DFT results

## tetragonal ordered Ge0.5Si0.5O2 [P-421m]
PBEsol results
energy of formation: -2.27 eV/atom

## hexagonal lithium phosphide [P6/mmm]
PBE results
shear modulus (Hill average): 14.91 GPa
Young's modulus (Hill average): 38.26 GPa
elastic constant C11: 78.47 GPa
elastic constant C12: 11.41 GPa
elastic constant C13: 0.23 GPa

## CrPSe4, freestanding sheet, -1.2% biaxial strain in its plane
PBEsol results
electron affinity: 5.01 eV

## MgCd3Sn2O6 [P3m1]
SevenNet-l3i5 (machine-learned potential) results
volume: 17.1 Å³/atom

## Na2HgI4 [I-4], +1% biaxial strain in the (001) plane
PBE results
hole mass (harmonic mean over directions): 0.975 m_e

## orthorhombic Co12W2TaTi [Amm2], +1.5% biaxial strain in the (001) plane, other dimensions held
PBEsol results
remark: doubtful
energy relative to the unstrained cell: 10.05 meV/atom

## tetragonal Al2Sc5InN8 [I-4m2]
PBEsol results
density: 3.926 g/cm³
mean distance to the nearest neighbour: 1.995 Å
lattice constant a: 6.724 Å
lattice constant c: 9.462 Å
mean distance from the Sc site to its 4 nearest neighbours: 2.087 Å

## chromium trichloride, freestanding sheet
r²SCAN results
net moment: 0.00 μB/atom

## trigonal AlIn2P2As [P3m1], on the lattice of In2GaP2As
PBEsol+D3(BJ) results
computed band gap: 0.53 eV

## tetragonal Ni2LuSi2 [I4/mmm]
WC results
density of states within about 0.2 eV of the Fermi level: 0.594 states/eV per atom

## hexagonal indium [P63/mmc]
AM05 results
computed band gap: 0.00 eV
experimental value: In (phase not stated): band gap 0 eV (a metal, no gap)

## bcc Fe [Im-3m]
PBEsol results
net moment: 2.10 μB/atom
experimental value: saturation moment per atom 2.2 μB (bcc)

## tetragonal chromium orthovanadate [I41md], +2.25% shear strain between [100] and [001]
PBE results
mean distance to the nearest neighbour: 1.849 Å
shortest distance from V to its first shell of neighbours: 1.784 Å
longest distance from V to its first shell of neighbours: 2.165 Å

## tetragonal lutetium tantalate [I41/amd]
r2SCAN+rVV10 results
mean electron mass: 0.58 m_e

## cubic Co4TiSc [F-43m]
PBEsol results
energy of formation: -0.35 eV/atom

## monoclinic Pt3Ir5Mo7W [Pm]
PBE results
remark: doubtful: it includes the strain energy of another functional's geometry
energy of formation: -0.33 eV/atom

## rhombohedral ordered Ge0.2Si0.8 [R3m], +3% uniaxial strain along [0001]
PBEsol results
computed smallest direct gap: 1.308 eV

## trigonal ordered MoS1.5Te0.5 [P-3m1]
rev-vdW-DF2 results
remark: doubtful: it includes the strain energy of another functional's geometry
energy of formation: -0.74 eV/atom

## trigonal Mg2CaSb2 [P-3m1]
PBE results
remark: without LO-TO splitting
top optical phonon: 240 cm-1

## tetragonal WTeO6 [P4mm]
PBE results
lowest optical phonon at the zone centre (negative if imaginary): -148.7 cm⁻¹

## trigonal Sn2PdAu [P-3m1]
WC results
energy of formation: -0.33 eV/atom

## trigonal ordered Sc0.5Al0.5N [P3m1]
PBE+rVV10L results
lowest optical phonon at the zone centre (negative if imaginary): 202.1 cm⁻¹

## NbTaZr2S4Se4, freestanding sheet
r²SCAN results
remark: doubtful
work function: 5.26 eV

## AlSc4InN6 [C2/m]
HSE06 results
computed band gap: 2.06 eV